- Mn-Co-Fe compound MnCo2Fe9 [P4/mmm]: PET-OMat-S (machine-learned potential) (remark: without LO-TO splitting) maximum zone-center phonon frequency (no LO-TO splitting) 258 cm⁻¹
- V-Au compound VAu3 [Pm-3m]: hybrid DFT (HSE06) lowest zone-center optical phonon frequency (negative if imaginary) 74.43 cm⁻¹
- In5BP4Sb2 [Cm]: DFT (PBEsol) calculated Eg 0.00 eV
- Mn-Cr-Ga compound MnCr6Ga6 [Immm]: WC calculated Eg 0.00 eV
- Al4BAs4Sb [R3m]: PET-MAD-S 1.6 (machine-learned potential) elastic modulus C44 37.38 GPa, ν_VRH 0.261, empirical Vickers hardness estimate 5.980 GPa, polycrystalline P-wave velocity 5.521 km s⁻¹, shear sound speed (polycrystalline) 3.138 km s⁻¹, Debye temperature (elastic) 369.0 K
- Ti5WRe4 [P4/mmm], at 4 GPa: DFT (r2SCAN) D(E) averaged from about 0.2 eV below to about 0.2 eV above EF 0.953 states/eV per atom, Voigt–Reuss–Hill shear modulus 65.82 GPa, polycrystalline Young's modulus (Hill) 181.2 GPa, elastic modulus C11 353.8 GPa, elastic modulus C12 193.9 GPa, elastic modulus C13 197.3 GPa
- BaMn4O7 [P63/m]: hybrid DFT (HSE06) (remark: not the ground state) maximum local spin moment 4.062 μ_B
- C10Cl4N4S4 [P2_1/c]: HSE06+D3(BJ) (remark: doubtful) me* 4.20 m₀
- AlIn5P4Sb2 [Cm]: MACE-MPA-0 (machine-learned potential) lowest zone-center optical phonon frequency (negative if imaginary) 39.14 cm⁻¹
- UZn2Ge2 (uranium zinc germanide) [I4/mmm]: SevenNet-0 (machine-learned potential) heat of formation -0.10 eV atom⁻¹
- Ag3VSSe3 [R3m]: TASK (remark: doubtful) me* 3.39 m₀
- RhPdAs [P4/nmm]: DFT (PBEsol) calculated Eg 0.00 eV
- Pb2MoWO8 [I-4]: hybrid DFT (HSE06) calculated Eg 4.16 eV
- MoP (molybdenum phosphide) [P6_3/mmc]: PET-OMat-S (machine-learned potential) (remark: without LO-TO splitting) maximum zone-center phonon frequency (no LO-TO splitting) 440 cm⁻¹ [experiment: MoP (P-6m2): highest zone-centre phonon = 409 cm⁻¹ (single crystal, Raman at room temperature)]
- V2Mn3CoGa2 [R3m]: DFT (PBEsol) magnetization M 0.23 μB/atom
- In3GaN3Sb [Amm2]: hybrid DFT (HSE06) (remark: without LO-TO splitting) maximum zone-center phonon frequency (no LO-TO splitting) 547 cm⁻¹
- Zr6CrAs2 [P-62m], at 10 GPa: DFT (r2SCAN) average volume per atom 18.3 Å³/atom
- Pt-Li compound Pt8Li [I4/mmm], same cell size and shape as Pt8Cu: DFT (PBEsol) bulk modulus K 246 GPa
- MgZn2S3 (magnesium zinc sulfide) [C222_1]: DFT (LDA) (remark: doubtful: it includes the strain energy of another functional's geometry) relative energy E_rel (reference: I-4m2 ordering) -0.350 meV/atom
- Mo-Zn compound Mo3Zn [Pm-3n]: MS-B86bl D(E) averaged from about 0.2 eV below to about 0.2 eV above EF 0.624 states/eV per atom
- Nb-Au compound Nb3Au [Pm-3n], (001)-plane biaxial strain: -3.6%: DFT (r2SCAN) density 11.69 g/cm³, mean NN distance 2.606 Å, distance from gold to the closest atom in its first coordination shell 2.821 Å, distance from gold to the furthest atom in its first coordination sphere 2.946 Å, ε⊥ (normal to the (001) plane) 2.631 %
- ZrW2S4Se2 [P-3m1]: GFN1-xTB (tight binding) calculated Eg 0.00 eV
- SrCaMo2O8 (strontium calcium molybdenum oxide) [I-4]: BEEF-vdW me* 2.60 m₀
- W-Cr-Ni compound WCrNi [Imma], (010)-plane biaxial strain: -2%: DFT (r2SCAN) (remark: doubtful) total energy per atom referenced to zero strain 13.63 meV/atom
- Mg-Pt-Pd-Au compound Mg4Pt2PdAu [R-3m]: HISS D(E) averaged from about 0.2 eV below to about 0.2 eV above EF 0.268 states/eV per atom
- Au2SiSe3 [Cmc21]: SCAN mh* (harmonic average over directions) 0.741 m₀
- YRu3Si2 (yttrium ruthenium silicide) [P6/mmm], (10-10)-plane biaxial strain: -1%: PET-MAD-S 1.6 (machine-learned potential) average volume per atom 15.7 Å³/atom
- ordered Hf0.5Zr0.5O2 [P-4m2], biaxially strained by +2.4% in the (001) plane, cell otherwise fixed: AM05 me* 0.79 m₀
- La2RhCuGe4 (lanthanum rhodium copper germanide) [Amm2]: SevenNet-0 (machine-learned potential) lowest zone-center optical phonon frequency (negative if imaginary) 39.89 cm⁻¹
- Pb2HfNbO6 [P4/mmm]: hybrid DFT (HSE06) calculated Eg 0.00 eV
- Sn7Se6Te [C2/m], same cell size and shape as Ge7Se6Te: DFT (r2SCAN) D(E) averaged from about 0.4 eV below to about 0.4 eV above EF 0.123 states/eV per atom
- RaCaScPO6 [F-43m], same cell size and shape as RaCaScSbO6: hybrid DFT (HSE06) mean NN distance 2.069 Å, average nearest-neighbor distance at the 6-coordinate P site 1.805 Å